Computed values

orthorhombic VB (Pnma); r2SCAN meta-GGA; shear modulus 251 GPa; Young's modulus 583 GPa
trigonal LiMgPt2Al2 (P-3m1); r2SCAN meta-GGA; formation energy -0.94 eV/atom
tetragonal ZnGa2S4 (P-42m), (112)-oriented surface; r2SCAN meta-GGA; surface energy 0.61 J/m2
Ag2SeO4 (Fddd); r2SCAN meta-GGA; formation energy -0.54 eV/atom; vs observed: formation enthalpy = -420.5 kJ/mol (compiled standard enthalpy of formation)
orthorhombic ZrCoCu (Cmcm), (130)-oriented surface, ISPIN = 1; r2SCAN meta-GGA; surface energy 1.84 J/m2
orthorhombic Co2Si (Pnma); r2SCAN meta-GGA; elongation of the equilibrium shape 1.039; flatness of the equilibrium shape 1.01; share of the equilibrium shape on its main form of face 26 %; mean surface energy of the equilibrium shape 2.20 J/m²; formation energy of a 5 nm particle -0.135 eV per atom; sphericity of the equilibrium shape 0.95
orthorhombic La2Pd3Au4 (Cmcm), (010)-oriented surface; r2SCAN meta-GGA; surface energy 1.11 J/m2
AgHg2GaS4 (I-42m); the study of doping limits (r2SCAN+rVV10, against HSE06's band edges); n-type doping limit below the conduction-band bottom -0.11 eV; p-type doping limit above the valence-band top 0.56 eV; lower doping limit -0.11 eV
HgGaAlO4 (Imma); HSE06 hybrid DFT; theoretical least direct gap 2.50 eV
Hg3BeTe4 (P-43m), interstitial N; r2SCAN+rVV10; binding energy of one added N atom -2.45 eV; volume that one added N atom takes up 11.8 Å³; change of the cell's net moment with one N atom added 1 μB
B19 MoRh, (011)-oriented surface; r2SCAN meta-GGA; surface energy 2.68 J/m2
YIn2S4 (R-3m); r2SCAN+rVV10; density 4.06 g/cm³; energy above competing phases 146 meV/atom; cohesive energy 4.34 eV/atom; states at Fermi level 0.46 per eV per atom
ErBi17Sc6O36 (P1), no spin; r2SCANh (remark: 4f levels left out); theoretical band gap 3.50 eV
cubic ScAu2Al (Fm-3m), neutral V_Al, Al-rich limit; r2SCAN meta-GGA; formation energy 1.67 eV
monoclinic YZrNi2 (P2_1/m); r2SCAN meta-GGA; mean energy of a set of vacancies 1.83 eV
triclinic Ca16Zr15GeO48 (P-1); r2SCAN0; density 4.71 g/cm³; energy above competing phases 12 meV/atom
monoclinic MoAs2Te2O10 (C2/c); r2SCAN+rVV10; volume 15.1 Å³/atom
monoclinic LaTa2O6 (C2/m); r2SCAN, harmonic; lowest optical phonon at Γ (negative if imaginary) by r2SCAN 77 cm⁻¹; highest phonon at Γ without the LO shift by r2SCAN 785 cm⁻¹; lowest phonon among the waves that double the cell (negative if imaginary) by r2SCAN -256 cm⁻¹; most imaginary phonon (negative, or 0 if there is none) by r2SCAN -256 cm⁻¹; top of the phonon spectrum by r2SCAN 790 cm⁻¹
Pt5Al3 (Pbam); r2SCAN meta-GGA; shear modulus 72 GPa; Young's modulus 195 GPa
monoclinic In3Sn (C2/m); r2SCAN meta-GGA; theoretical band gap 0.00 eV; vs observed: In3Sn (I4/mmm): band gap = 0 eV (a metal, no gap)
orthorhombic Ag3PTe4 (Pmn2_1); r2SCANh; theoretical band gap 0.72 eV
triclinic Sr7Ti6Ir2VO24 (P1); HSE06 hybrid DFT (remark: the magnetic order is undecided); net magnetic moment 0.03 μB/atom
tetragonal CuIn3P2S2 (P-4m2); r2SCAN+rVV10; shear modulus 29 GPa; Young's modulus 77 GPa
BeZnSi2As4 (I-4); DD-r2SCANH with spin-orbit coupling; theoretical band gap 1.75 eV